First-principles data

compound, symmetry, expt., method, result
cubic LiFeCr4O8, F-43m, "LiFeCr4O8 (tetragonal, conical magnetic state, I-4m2): ordered moment 4.2 μB (powder, for Fe, neutron diffraction)", r2SCAN+U, site moments (Fe) -3.80 μB
trigonal BaCaAg2Bi2, P-3m1, -, r2SCAN+rVV10, bulk modulus 44 GPa
Sc5GeBi4, I4/m, -, r2SCAN+rVV10, volume 26 Å³/atom
tetragonal ZnGa8, I4/mmm, -, r2SCAN, permittivity at 633 nm (ε1) -62; permittivity at 633 nm (ε2) 18
orthorhombic Ca3LaP2N, Immm, -, r2SCAN + spin-orbit coupling, valence spin splitting 0.00 meV; valence spin splitting coefficient α 0.00 eV Å; conduction spin splitting 0.00 meV; conduction spin splitting coefficient α 0.00 eV Å
cubic BaSrBiSbO6, F-43m, -, r2SCAN, mean electron effective mass 0.35 m_e
trigonal Zr10Ga6C, P-31m, -, r2SCAN, unscreened plasma energy of free electrons 2.36 eV; least unscreened plasma energy over polarisations 1.72 eV; lowest plasmon 16.93 eV; sunlight absorbed by an opaque piece 47 %; daylight through a 10 nm film 29 %; width of hyperbolic range 0.00 eV
tetragonal Ru2HfAl, P4/mmm, -, r2SCAN, resistivity times mean free path along worst axis 12.4 ×10⁻¹⁶ Ω m²
orthorhombic pentacopper silicide, Amm2, -, r2SCAN, plasma frequency 6.53 eV; rms Fermi velocity 8.70 ×10⁵ m/s; resistivity times mean free path 10.6 ×10⁻¹⁶ Ω m²; lowest plasma frequency 6.13 eV; highest plasma frequency 7.19 eV; resistivity times mean free path along best axis 9.02 ×10⁻¹⁶ Ω m²
V5Mo6Mn, Immm, -, r2SCAN, formation energy -0.1 eV/atom
SrCaSn, P63/mmc, -, r2SCAN, states at the Fermi level per eV per atom of its element (Sr 4d) 0.13; states at the Fermi level per eV per atom of its element (Ca 3d) 0.045; states at the Fermi level per eV per atom of its element (Sn 5s) 0.001; states at the Fermi level per eV per atom of its element (Sn 5p) 0.043
V6Fe7, R-3m, -, r2SCAN, mean Bader charge (V) 0.71 e; mean Bader charge (Fe) -0.61 e